vdW-DF3-opt2 run on Cs in Im-3m finished: volume = 104.5 Å³/atom; vs measured: volume = 110.45 Å³/atom (5 K, diffraction)
PBEsol with ACBN0's U's run on galena (PbS), structure relaxed with r2SCAN+rVV10 finished: calculated E_g = 0.95 eV; vs measured: band gap = 0.39 eV (300 K)
revPBE run on SrO2 in I4/mmm finished: formation energy per atom = -1.71 eV per atom; vs measured: formation enthalpy = -153.6 kcal/mol (298 K)
RPA run on GaAs, based on the r2SCAN crystal structure finished: cohesive energy (E_c) = 3.21 eV per atom; vs measured: cohesive energy = 155 kcal/mol (zincblende)
r2SCAN+D3 run on ZnCr2O4 in Fd-3m (remark: without LO-TO splitting) finished: highest phonon wavenumber at q = 0 (without LO–TO splitting) = 695 cm⁻¹; vs measured: highest zone-centre phonon = 688 cm⁻¹ (cubic spinel, single crystal, 300 K, Raman scattering)
r2SCAN+D4 run on C15 ZrZn2 finished: net spin moment = 0.37 μB per atom; vs measured: saturation moment per atom = 0.04 μB (ground state)
B3LYP run on LiV3O8 in P21/m finished: calculated lowest direct bandgap = 3.63 eV
DFT-HSE06 run on Heusler Co2FeGe finished: net spin moment = 1.50 μB per atom; vs measured: net moment = 1.44 μB/atom
DFT-r2SCAN run on euclase (BeAlSiO4(OH)) finished: formation energy per atom = -2.79 eV per atom; vs measured: formation enthalpy = -2533 kJ/mol (euclase, 298 K)
PBE+U run on tetragonal FeTe in P4/nmm (remark: in its own antiferromagnetic order) finished: net spin moment = 0.00 μB per atom
LAK run on cubic BaZrO3 in Pm-3m (remark: the highest polar mode's) finished: ν_TO(Γ) = 479 cm⁻¹
revPBE run on K2Ce(PO4)2 in I41/amd finished: calculated lowest direct bandgap = 1.37 eV; vs measured: K2Ce(PO4)2 (P21/c): band gap = 2.46 eV (optical absorption)
r2SCAN0 run on ferruccite (NaBF4) finished: calculated E_g = 11.95 eV
BLYP run on ZrAu2 in I4/mmm finished: net spin moment = 0.04 μB per atom
r2SCAN, corrected for spin-orbit coupling run on Li2Pt3B in P4332 finished: formation energy per atom = -0.58 eV per atom
HSE06+D3 run on rock-salt CaTe in Fm-3m finished: calculated E_g = 2.13 eV; vs measured: optical gap = 4.1 eV
MS2 run on TmNi2B2C in I4/mmm finished: lattice parameter a = 3.449 Å, unit-cell edge length c = 10.497 Å; vs measured: a = 3.494, c = 10.613 Å (298 K)
BLYP run on tetragonal BaTiO3 in P4mm finished: volume = 14.4 Å³/atom; vs measured: volume = 12.85 Å³/atom (diffraction)
DFT-PBEsol run on CdCl2-type MnCl2 finished: spin magnetic moment of Mn = 4.28 μ_B
r2SCAN+D3 run on PbCuAsS3 in Pmn21 finished: volume = 22.3 Å³/atom; vs measured: volume = 22.44 Å³/atom (diffraction)
r2SCANh run on inverse spinel Fe3O4 finished: calculated lowest direct bandgap = 0.28 eV
r2SCANh run on Ba2InSbSe5 in Cmc21 finished: calculated lowest direct bandgap = 2.15 eV
DFT-PBEsol run on cubic La2O3 in Ia-3 finished: lattice parameter a = 11.281 Å; vs measured: a = 11.38 Å (bixbyite type)
HSEsol run on bcc Rb finished: lattice parameter a = 5.651 Å; vs measured: a = 5.605 Å (bcc)
DFT-HSE06 run on copper metaborate CuB2O4 finished: lattice parameter a = 11.479 Å, unit-cell edge length c = 5.628 Å; vs measured: a = 11.497, c = 5.629 Å (single crystal, 298 K, single-crystal X-ray diffraction)
DFT-r2SCAN run on α-Ta finished: cohesive energy (E_c) = 7.90 eV per atom; vs measured: cohesive energy = 8.1 eV per atom (0 K)
G₀W₀@HSE06 run on NaCl-type LiBr, based on the r2SCAN crystal structure finished: calculated E_g = 7.89 eV; vs measured: band gap = 7.6 eV (NaCl structure)
revTPSS run on cubic FeS2 finished: volume = 12.9 Å³/atom; vs measured: volume = 13.24 Å³/atom (diffraction)
RPBE run on Cs3Sb2Br9 in P-3m1 finished: formation energy per atom = -1.21 eV per atom
HSE06+D3 run on Ba2BiFeS5 in Pnma finished: lattice parameter a = 11.950 Å, b = 8.839 Å, unit-cell edge length c = 8.633 Å; vs measured: a = 12.121, b = 8.913, c = 8.837 Å (293 K, diffraction, on the paper's own axes)
PET-OMATPES (a learned potential that was trained on r2SCAN), at its own relaxed structure and not DFT's run on cotunnite-type SrH2 in Pnma finished: formation energy per atom = -0.66 eV per atom; vs measured: formation enthalpy = -180.3 kJ/mol (298 K, standard enthalpy quoted from the National Bureau of Standards tables)
r2SCAN+D3 run on Rb2CO3 in P21/c finished: lattice parameter a = 5.847 Å, b = 10.079 Å, unit-cell edge length c = 7.191 Å, angle β between lattice vectors a and c = 99.21 deg